Calculated properties

formula	space group	case	theory	remark	result	observed
Ba4Mo3O10	I4/mmm	-	DFT (r2SCAN)	-	bulk modulus 151 GPa	-
Al3Pu2Si4	Cmce	-	DFT (r2SCAN)	-	shear modulus 59 GPa; Young's modulus 145 GPa	-
LaAg2Zn3	P6/mmm	-	DFT (r2SCAN)	-	shear modulus 37 GPa; Young's modulus 97 GPa	-
alpha-gallium orthophosphate	P3121	-	DFT (r2SCAN)	-	energy of formation -2.3 eV/atom	formation enthalpy -1413 kJ/mol (trigonal)
ClNbO4Sr2	Pbcm	-	DFT (r2SCAN)	-	volume 19 Å³/atom	-
SrZnO2 (strontium zinc oxide)	Pnma	-	DFT (r2SCAN)	-	electronic permittivity by r2SCAN 3.88	-
Ru2TaZr	P4/mmm	(103)-oriented surface	DFT (r2SCAN)	-	surface energy 2.2 J/m2	-
CoGaSn	F-43m	fluorine interstitial	DFT (r2SCAN)	with the framework broken	binding energy of one added F atom 1.42 eV	-
Ni2ScSn2Zr	R3m	-	r²SCAN+rVV10	-	volume 19 Å³/atom	-
Ga3Ni3Zn	Ia-3d	-	DFT (r2SCAN)	-	volume 13 Å³/atom	volume 13.33 Å³/atom (diffraction)
half-Heusler MgPtSb	F-43m	-	r²SCAN+rVV10	-	volume 21 Å³/atom	-
K3Se4V	I-42m	-	hybrid DFT (HSE06)	-	calculated least direct gap 2.35 eV; calculated band gap with spin-orbit coupling 2.28 eV	-
AsCdPSi	I212121	-	r²SCAN+rVV10, without spin-orbit coupling, averaged at 300 K, over all directions	-	mean hole mass 0.39 mₑ	-
AuBi2La	P4/nmm	neutral vacancy on the lanthanum sublattice, lanthanum-rich environment	DFT (r2SCAN)	-	defect formation energy 4.0 eV	-
AgHgS	P21/c	-	DFT (r2SCAN)	-	net moment 0.0 μB/atom	-
B4Zr	P4/mbm	(111)-oriented surface	r²SCAN+rVV10	-	surface energy 1.6 J/m2	-
Cu3Pd2Sr3	Cmcm	-	DFT (r2SCAN)	-	energy of formation -0.3 eV/atom	-
L10 IrNb	-	-	r²SCAN+rVV10	-	shear modulus 114 GPa; Young's modulus 301 GPa	Young's modulus 268 GPa (L1_0)
MgFeGe2O6	C2/c	-	r²SCAN+U	-	volume 11 Å³/atom	-
HfMoO4	Cmmm	neutral vacancy on the oxygen sublattice	r²SCAN with the RPA's correction	-	energy of a vacancy of O with the RPA's correction 5.63 eV	-
NaGaCl4 (sodium tetrachlorogallate)	P212121	-	r²SCAN+rVV10	-	shear modulus 8 GPa; Young's modulus 21 GPa	-
AgTi4Zn	P4/mmm	-	DFT (r2SCAN)	-	volume 17 Å³/atom	-
CuHfTi	P4/nmm	(110)-oriented surface	DFT (r2SCAN)	-	surface energy 2.1 J/m2	-
BaV4O8	C2/m	-	r²SCAN+U	-	density 4.11 g/cm³; energy above competing phases 93 meV/atom	-